At the DFT-r2SCAN level, B2 TiRu (+3% biaxial strain in the (110) plane) (remark: without LO-TO splitting) shows a top zone-centre optical mode of 222 cm⁻¹. At the PET-OMAD-S (machine-learned potential) level, Na2O (sodium oxide) (Fm-3m, No. 225) (at 7.5 GPa) shows an aggregate compressional wave velocity VP of 6.788 km s⁻¹, a transverse elastic wave velocity in the polycrystal of 3.631 km s⁻¹ and a Debye temperature from elastic constants of 519.7 K. At the DFT-r2SCAN level, WMo3N4 (P-6m2) shows a single-crystal elastic constant C33 of 768.0 GPa, a single-crystal elastic constant C44 of 236.9 GPa, a polycrystalline Poisson's ratio ν (Hill average) of 0.238, an aggregate compressional wave velocity VP of 7.938 km s⁻¹, a transverse elastic wave velocity in the polycrystal of 4.654 km s⁻¹ and a Debye temperature from elastic constants of 712.2 K. At the PW91 level, CaCu5 (P6/mmm, No. 191) shows an atomic volume of 15.2 Å^3/atom. According to DFT-r2SCAN, half-Heusler titanium cobalt antimonide (F-43m, No. 216) has an atomic volume of 16.7 Å^3/atom. At the DFT-PBEsol level, spinel zinc indate shows an atomic volume of 12.7 Å^3/atom. According to DFT-PBEsol, Ta2RuCu (I4/mmm) has a lowest zone-centre optic mode frequency (negative when imaginary) of 109.6 cm⁻¹, a basal-plane resistivity due to electron-phonon scattering at 300 K of 26.01 μΩ-cm, a c-axis electron-phonon resistivity at 300 K of 30.94 μΩ-cm, an electron-phonon coupling strength λ of 0.815 and an electronic mean free path at T = 300 K of 3.584 nm. At the DFT-PBEsol level, trogtalite (cobalt diselenide) shows a B0 of 130 GPa. At the PET-OMAD-S+D3(BJ) (machine-learned potential) level, rhombohedral BaTiO3 (R3m) shows an atomic volume of 12.4 Å^3/atom. Experiment gives it a volume of 12.83 Å³/atom (diffraction). At the DFT-PBEsol level, rock-salt rubidium iodide shows a Voigt–Reuss–Hill shear modulus of 5.29 GPa, an E_Hill of 13.69 GPa, a single-crystal elastic constant C11 of 27.36 GPa, a single-crystal elastic constant C12 of 2.92 GPa and a single-crystal elastic constant C44 of 2.78 GPa. Experimentally, it has a shear modulus of 5.03 GPa (NaCl structure, polycrystal, 298 K, Voigt-Reuss-Hill average of single-crystal constants, from single-crystal elastic constants), a Young's modulus of 13 GPa (polycrystal, 298 K), a C11 of 25.73 GPa (NaCl type, single crystal, 298 K, adiabatic), a C12 of 3.77 GPa (cubic, single crystal, 300 K) and a C44 of 2.78 GPa (cubic, single crystal, 300 K). According to DFT-r2SCAN, zinc-blende silicon carbide has a calculated direct gap Eg,dir of 5.074 eV. Measurements on SiC (F-43m) find a smallest direct gap of 6.0 eV (3C, 298 K). According to DFT-PBEsol, ordered In0.5Al0.5N (R3m, No. 160) (-3% biaxial strain in the (0001) plane) has an atomic volume of 12.3 Å^3/atom.